DFT results

Ba3Zr2HfO9 [P-3m1] / PBE / computed smallest valence-to-conduction band gap at the same k-point 3.506 eV
Ni4GeSi3 [Pm], +1.5% uniaxial strain along [001], other dimensions held / LDA / computed E<sub>gap</sub> 0.0 eV
Ga3AlAs4 [Pmm2], -1% biaxial strain in the (100) plane / GFN1-xTB (tight binding) / V/N 23 A^3/atom
PbHfLaKO<sub>6</sub> [F-43m] / MACE-MPA-0 (machine-learned potential) / heat of formation -2.5 eV atom⁻¹
CdVHf [I4mm] / AM05 (remark: doubtful: it includes the strain energy of another functional's geometry) / heat of formation 0.2 eV atom⁻¹
rock-salt AgBr [Fm-3m], +1% biaxial strain in the (111) plane / PBEsol (remark: without LO-TO splitting) / ω<sub>max</sub>(Γ) 87 cm^-1 [observed: unstrained AgBr (Fm-3m): highest zone-centre phonon 79 cm⁻¹ (290 K, far-infrared reflection)]
FeSi-type RuSi [P2<sub>1</sub>3] / AM05 (remark: doubtful: it includes the strain energy of another functional's geometry) / heat of formation -0.7 eV atom⁻¹ [observed: RuSi (phase not stated): formation enthalpy -67 kJ/mol (298 K)]
MnLi<sub>2</sub>F<sub>6</sub> [P-31c], +3% [0001] uniaxial strain / PBE / a 4.977 angstrom / unit-cell edge length c 9.286 angstrom / ρ 3.048 g cm⁻³ / mean nearest-neighbor separation 1.893 angstrom / d<sub>min</sub>(Mn–first shell) 1.837 angstrom / maximum distance from Mn to its first-shell neighbors 1.837 angstrom
CoPdSi [F-43m] / PBEsol (remark: without LO-TO splitting) / ω<sub>max</sub>(Γ) 381 cm^-1
PtMoSe<sub>2</sub>Te<sub>2</sub> [P3m1] / PBE / computed E<sub>gap</sub> 0.0 eV
B<sub>3</sub>NAs<sub>2</sub> [P3m1] / LDA (remark: doubtful: it includes the strain energy of another functional's geometry) / heat of formation 0.1 eV atom⁻¹
Ti<sub>3</sub>HfO<sub>8</sub> [Cm] / LDA / computed smallest valence-to-conduction band gap at the same k-point 2.467 eV
Nb2Ti6Si7Ge [Pmmm] / PET-MAD-S 1.6 (machine-learned potential) / V/N 15 A^3/atom
InAlSc<sub>2</sub>N<sub>4</sub> [P2/m] / PBEsol / a 5.352 angstrom / unit cell dimension b 3.157 angstrom / unit-cell edge length c 5.469 angstrom / ρ 5.489 g cm⁻³ / mean nearest-neighbor separation 2.178 angstrom
InGa3Se3S [P3m1] / PET-OMAD-S+D3(BJ) (machine-learned potential) / shear modulus (VRH average) 21.52 GPa / Hill Young's modulus E<sub>H</sub> 54.41 GPa / C11 91.62 GPa / C12 31.24 GPa / C13 15.86 GPa / C33 53.99 GPa
Ga<sub>2</sub>TlLa<sub>3</sub>Pb<sub>3</sub> [P3] / PBE / V/N 29 A^3/atom
CoSnH<sub>3</sub> [Cmcm] / MACE-MPA-0 (machine-learned potential) (remark: without LO-TO splitting) / ω<sub>max</sub>(Γ) 2455 cm^-1
Sn<sub>7</sub>Si<sub>5</sub> [P3m1] / SCAN / near-Fermi-level density of states (DOS, window half-width ≈ 0.4 eV) 0.167 states/eV per atom
Ni<sub>2</sub>Ge [P6<sub>3</sub>/mmc] / r²SCAN / V/N 12 A^3/atom
GeSi<sub>2</sub> [P-3m1], under uniaxial strain of +2.4% in the [1-100] direction, other dimensions fixed / PBE / directionally averaged hole effective mass (harmonic mean) 0.162 m_e
GeZn<sub>3</sub>O<sub>4</sub> [P4/mmm], at the lattice parameters of CdZn<sub>3</sub>O<sub>4</sub> / r²SCAN / near-Fermi-level density of states (DOS, window half-width ≈ 0.2 eV) 0.056 states/eV per atom
SnCo<sub>2</sub>Au [P-6m2], ↑↓↑↓ spin stacking of (0001) planes / PBE (remark: doubtful) / near-Fermi-level density of states (DOS, window half-width ≈ 0.4 eV) 1.542 states/eV per atom
wurtzite GaP [P6<sub>3</sub>mc] / PET-MAD-S 1.6 (machine-learned potential) / V/N 20 A^3/atom [observed: GaP (F-43m): volume 20.24 Å³/atom (diffraction)]
Si<sub>4</sub>GeC<sub>3</sub> [P-43m], -3% (110) biaxial strain / PBE / ρ 3.707 g cm⁻³ / mean nearest-neighbor separation 1.966 angstrom / d<sub>min</sub>(Ge–first shell) 2.192 angstrom / maximum distance from Ge to its first-shell neighbors 2.208 angstrom / relative change in the (110) interplanar spacing 1.575 %
bcc Nb / PBE / N(E<sub>F</sub>) 1.529 states/eV per atom / average band velocity magnitude at E<sub>F</sub> 5.768 10⁵ m/s
GaIn<sub>2</sub>PAs<sub>2</sub> [Imm2], +1% (100) biaxial strain / PBE / minimum optical phonon frequency ω<sub>min</sub> at the Γ point (imaginary modes negative) 51.26 cm^-1
AgMo [Pm-3m] / PBEsol / heat of formation 0.9 eV atom⁻¹
SnSi<sub>4</sub>Ge<sub>5</sub> [I-4] / PET-OMat-S (machine-learned potential) / V/N 23 A^3/atom
FeMnBi<sub>2</sub>O<sub>6</sub> [R3], -1% (0001) biaxial strain / PBEsol / a 5.437 angstrom / unit-cell edge length c 13.59 angstrom / ρ 8.945 g cm⁻³ / mean nearest-neighbor separation 2.016 angstrom / d<sub>min</sub>(O–first shell) 1.915 angstrom / maximum distance from O to its first-shell neighbors 2.060 angstrom
Ru<sub>5</sub>Nb<sub>4</sub>Ti [P4/mmm], under +1.8% shear between [001] and [100] / rSCAN / near-Fermi-level density of states (DOS, window half-width ≈ 0.2 eV) 0.987 states/eV per atom
AgRbF<sub>3</sub> [Pm-3m], relaxed from Cmmm / SevenNet-0 (machine-learned potential) / V/N 17 A^3/atom [observed: AgRbF3 (I4/mcm): volume 16.94 Å³/atom (diffraction)]
Y<sub>2</sub>CsCAs [P4mm] / PET-OMat-S (machine-learned potential) / minimum optical phonon frequency ω<sub>min</sub> at the Γ point (imaginary modes negative) 44.21 cm^-1